Crystal; Space group; Case; Method; Remark; Result; measured
MgZnO₂; Cm; -; BLYP; doubtful: it includes the strain energy of another functional's geometry; E_form -2.41 eV atom⁻¹; -
NaNbO₃; R3m; -1.5% biaxial strain in the (0001) plane; r²SCAN; -; "E_strain 5.022 meV per atom; mean in-plane stress (negative in compression) -4.370 GPa"; -
HgPbSe₂; P3m1; -; GGA-PBE; -; hole effective mass (harmonic mean over directions) 0.581 m₀; -
PdNi₃Pt₂Si₂; Pm; -; GGA-PBEsol; -; "calculated density 12.14 g/cc; average nearest-neighbor distance ⟨dNN⟩ 2.378 angstrom; lattice parameter along the a axis 5.164 angstrom; lattice parameter b 3.658 angstrom; c 5.349 angstrom; angle between the a and c axes of the conventional cell 99.29 deg"; -
tungstenite (WS₂); P6₃/mmc; -; GFN1-xTB (tight binding); doubtful: it relaxed to a cell whose proportions differ from the given one's by over 8%; average volume per atom 17.1 Å³ per atom; volume = 17.68 Å³/atom (diffraction)
Co₂NiSi₆; P3̄m1; -3.6% biaxial strain in the (0001) plane; r²SCAN; -; average volume per atom 12.1 Å³ per atom; -
Au₃TaS₂Te₂; Cmm2; -1.6% biaxial strain in the (010) plane; SCAN; -; computed band gap Eg 0.80 eV; -
BePS3; -; sheet; GGA-PBEsol; -; ionization energy 6.01 eV; -